First-principles data

Within DFT-PBEsol, cubic Ag7Al [#225] is found to have a cell volume per atom of 16.5 Å3/atom.
monoclinic Cu2AgAl3O6 [#12] was studied in DFT (r2SCAN), where its cell volume per atom equals 10.3 Å3/atom.
Within DFT-PBEsol, orthorhombic Zr2PtAl3 [#65] is found to have a cell volume per atom of 17.3 Å3/atom.
monoclinic AlInGa2P3As [#8] was studied in GAM, where its cell volume per atom equals 22.9 Å3/atom.
Within vdW-DF, trigonal SrMg5Sb4 [#164] is found to have a cell volume per atom of 30.0 Å3/atom.
Within HISS, monoclinic RhTeS2 [#12] (+1.6% equibiaxial strain in (001)) is found to have a cell volume per atom of 21.2 Å3/atom.
Within BLYP, cubic ScRhZn4 [#216] (+2.4% strain applied along the [001] axis) is found to have a cell volume per atom of 15.4 Å3/atom.
hexagonal AgMgZn4 [#174] was studied in DFT (LDA), where its cell volume per atom equals 15.0 Å3/atom.
orthorhombic NiSc [#63] was studied in hybrid DFT (HSE06), where its cell volume per atom equals 16.3 Å3/atom. In experiments on NiSc (Pm-3m), the volume is 15.94 Å³/atom (diffraction).
rhombohedral LaAlO3 (+1.6% strain applied along the [0001] axis) was studied in PET-OMAD-S (machine-learned potential), where its cell volume per atom equals 11.1 Å3/atom. Experiment gives unstrained LaAlO3 (R-3c) a volume of 11.05 Å³/atom (diffraction).
Within HISS, orthorhombic Sn3PbSi2 [#44] is found to have a cell volume per atom of 29.8 Å3/atom.
Within hybrid DFT (HSE06), rhombohedral CaCuZnAl [#160] is found to have a cell volume per atom of 20.6 Å3/atom.
Within SOGGA11, tetragonal CaMo2O4 [#141] (+3.6% strain applied along the [100] axis) is found to have a cell volume per atom of 11.9 Å3/atom.
cubic KRbNaInF6 [#216] was studied in DFT (r2SCAN), where its cell volume per atom equals 15.9 Å3/atom.
orthorhombic Ga4PAs2Sb [#25] was studied in GFN1-xTB (tight binding), where its cell volume per atom equals 24.7 Å3/atom.
tetragonal Ca5Cd [#123] was studied in PET-OMat-S (machine-learned potential), where its cell volume per atom equals 37.7 Å3/atom.
rhombohedral Hf3Bi2 [#166] was studied in hybrid DFT (HSE06), where its cell volume per atom equals 25.1 Å3/atom.
Within MACE-MPA-0 (machine-learned potential), trigonal BaSrSe2O8 [#164] is found to have a cell volume per atom of 19.3 Å3/atom.
Within MACE-MPA-0 (machine-learned potential), trigonal Li3LuSc2Te6 [#162] is found to have a cell volume per atom of 26.5 Å3/atom.
hexagonal Ca3SrTa2O9 [#176] was studied in DFT-PBEsol, where its cell volume per atom equals 14.6 Å3/atom.
YNbO4 [P2/c] was studied in DFT (r2SCAN), where its cell volume per atom equals 12.2 Å3/atom. Experiment gives YNbO4 (C2/c) a volume of 12.22 Å³/atom (diffraction).
cubic PbS2 [#205] was studied in PET-OMAD-S (machine-learned potential), where its cell volume per atom equals 26.8 Å3/atom.
rhombohedral Pb3SnS4 [#166] (at a pressure of 4 GPa) was studied in PET-MAD-S 1.6 (machine-learned potential), where its cell volume per atom equals 24.7 Å3/atom.
Within r2SCAN+SOC, rhombohedral K2CdGeCl6 [#146] is found to have a cell volume per atom of 27.5 Å3/atom.
tetragonal Ga2S2Te [#109] (+1.5% equibiaxial strain in (110)) was studied in MS0, where its cell volume per atom equals 26.8 Å3/atom.
InAlP2 [P3m1] (at 1 GPa) was studied in hybrid DFT (HSE06), where its cell volume per atom equals 22.6 Å3/atom.
CoNiCuAl3 [Amm2] was studied in HSEsol, where its cell volume per atom equals 12.1 Å3/atom.
Within hybrid DFT (HSE06), hexagonal Ti2InC [#194] is found to have a cell volume per atom of 14.8 Å3/atom.
Within r2SCAN+D3(BJ), 4H-SnS2 is found to have a cell volume per atom of 23.0 Å3/atom.
Hg2Zn3S2Te3 [Imm2] was studied in r2SCAN+D3(BJ)-ATM, where its cell volume per atom equals 26.9 Å3/atom.
rhombohedral Pb2TeCl2 [#166] was studied in r2SCAN+rVV10, where its cell volume per atom equals 31.8 Å3/atom.
coloradoite (HgTe) (+2% strain applied along the [111] axis) was studied in optPBE-vdW, where its cell volume per atom equals 37.8 Å3/atom. In the lab, unstrained HgTe (F-43m) shows a volume of 34.01 Å³/atom (diffraction).